First-principles data

We ran HSE06 hybrid DFT on HfMoO4 (space group Cmmm) and found that its largest spin moment on one atom is 1.826 μB.
We ran r2SCAN meta-GGA on Mg3ZnAl3Ge2(10-10) (space group P-62m) (11.7 Å thick film) and found that its work function is 3.71 eV.
When neutral antisite silicon on the tin sublattice (site 1 of 2) in SnSi5 (space group P3m1) (36-atom host supercell, Sn-rich regime) is calculated with DFT-LDA (remark: doubtful: it includes the strain energy of another functional's geometry), the defect formation energy is -0.69 eV.
When SnSe2 (space group R-3m) is calculated with HSE06+D3, the calculated band gap is 1.15 eV. As measured, SnSe2 (P-3m1) has a band gap of 1.2 eV (300 K, optical absorption).
We ran HSE06 hybrid DFT on a neutral lanthanum monovacancy in CaLaAgSe3 (space group Cmcm) (36-atom supercell) (remark: doubtful: the cell's symmetry or starting geometry may have kept it from a lower structure) and found that its calculated widest gap near the Fermi level is 1.977 eV and its calculated gap between filled and empty levels is 0.000 eV.
We ran DFT-LDA on the (11-20) surface of MgCuP (space group P63mc) (7.9 Å film) and found that its electron affinity is 3.88 eV.
When cadmium-site zinc (next to 4 Te) in PbCd2STe2 (space group P3m1) (1 in every 8 substituted) is calculated with DFT (PBEsol), the substitution energy is 0.08 eV.
We ran HSE12 on a neutral W vacancy (site 2 of 2) in CuInW2O8 (space group P2) (24-atom cell) (remark: doubtful) and found that its calculated widest gap near the Fermi level is 0.942 eV.
We ran r2SCAN+D3(BJ)-ATM on Au3Sn2Sb (space group C2/c) (remark: doubtful: it includes the strain energy of another functional's geometry) and found that its energy of formation is -0.05 eV/atom.
We ran r2SCAN+D3(BJ)-ATM on SnTe5(1 0 0) (space group P2/m) (16.4 Å thick film) and found that its density of states within about 0.2 eV of the Fermi level is 0.666 states/eV per atom.
We ran DFT (PBEsol) on Cs4RuO4(1 0 0) (space group I4/m) (12.8 Å thick film) (remark: not the ground state) and found that its electron affinity is 1.16 eV.
When Y4Ag2InGa (space group R-3m) is calculated with r2SCAN meta-GGA, the volume is 24.4 Å³/atom.
We ran PET-OMAD-S (machine-learned potential) on a neutral copper monovacancy in HfCu2Al (space group P63/mmc) (vs. pure elements, 32 atoms/cell) and found that its defect formation energy is 1.43 eV.
When Ba2VO4 (space group I4/mmm) is calculated with r2SCAN meta-GGA, the net moment is 0.14 μB/atom.
When Sr2Mg4Sn3Bi (space group P-4m2) is calculated with r2SCAN meta-GGA, the lattice constant a is 4.905 Å and the lattice constant c is 11.96 Å.
We ran PET-OMat-S (machine-learned potential) on Sc3Mn2CuPb3 (space group Amm2) and found that its bulk modulus is 69 GPa.
We ran DD-r2SCANH on a neutral native fluorine interstitial in AlSeO4F (space group P-1) (28-atom supercell) and found that its calculated widest gap near the Fermi level is 6.307 eV, its calculated gap between filled and empty levels is 6.307 eV, its net spin moment of the cell is 1 μB and its largest spin moment on one atom is 0.698 μB.
When Sn substituting for La (6-fold site) in La4Ti3O12 (space group R-3) (1 in 8) is calculated with r2SCAN meta-GGA, the lattice constant a is 5.538 Å, the lattice constant c is 26.22 Å, the mean distance from the doped site to its 6 nearest neighbours is 2.273 Å and the change in volume per atom is -0.851 %.
We ran r2SCAN+SOC on the (101) surface of SrRh2As2 (space group I4/mmm) (7.6 Å film) and found that its work function is 4.00 eV.
We ran HSE06 hybrid DFT on Mn6Al17CdSi2 (space group Cm) and found that its calculated gap between filled and empty levels is 0.000 eV.
We ran revTPSS on Ca2ZrSnP2N2 (space group P2/m) and found that its density of states within about 0.4 eV of the Fermi level is 0.203 states/eV per atom.
When UBN(1 0 0) (space group Cmcm) (5.3 Å thick film) is calculated with HSE06 hybrid DFT, the work function is 3.32 eV.
When Li substituting for Pd (8-fold site) in Sr2CaPd3Sb4 (space group C222) (1 in 9) is calculated with r2SCAN+rVV10, the substitution energy is -0.33 eV.
We ran r2SCAN meta-GGA on cadmium-site rhenium in zinc-blende CdS (1 in every 16 substituted) and found that its lattice constant a is 5.864 Å, its mean distance from the doped site to its 4 nearest neighbours is 2.286 Å and its change in volume per atom is -0.708 %.